ScZr3Mn2Al6 in P3m1
functional: r²SCAN
bulk modulus K: 107 GPa

LiSc4Fe3Ir8 in Pm-3m
functional: r²SCAN
bulk modulus K: 191 GPa

InAl4N5 in I-4
functional: r²SCAN
bulk modulus K: 194 GPa

NbVO5 in P4/n
functional: r²SCAN
bulk modulus K: 42 GPa

RbK3Sc36Zr16O8 in P-6m2
functional: r²SCAN
bulk modulus K: 72 GPa

orthorhombic bismuth ferrite
functional: r²SCAN+U
bulk modulus K: 181 GPa
observed: BiFeO3 (R3c): bulk modulus 100 GPa (powder, synchrotron XRD in a diamond anvil cell at room temperature)

wurtzite-derived BeCN2
functional: r²SCAN
bulk modulus K: 327 GPa

Hf7Ge8 in P21
functional: GGA-PBEsol
bulk modulus K: 119 GPa

Ta8As3Se in P4mm
functional: r²SCAN+rVV10
bulk modulus K: 109 GPa

Sc7IrMo8O32 in C2/m
functional: r²SCAN+U
bulk modulus K: 218 GPa

Ga2Se5 in C2
functional: r²SCAN+rVV10
bulk modulus K: 20 GPa

Bi3Mn2SbSeS7 in Cm
functional: r²SCAN+rVV10
bulk modulus K: 36 GPa

CoPd in R-3m
functional: r²SCAN
bulk modulus K: 173 GPa

Hf6N in Pmma
functional: r²SCAN
bulk modulus K: 133 GPa

BaBi4Ti4O15 in Cc
functional: r²SCAN
bulk modulus K: 93 GPa

KTi3Mo10S26 in P-6
functional: r²SCAN
bulk modulus K: 25 GPa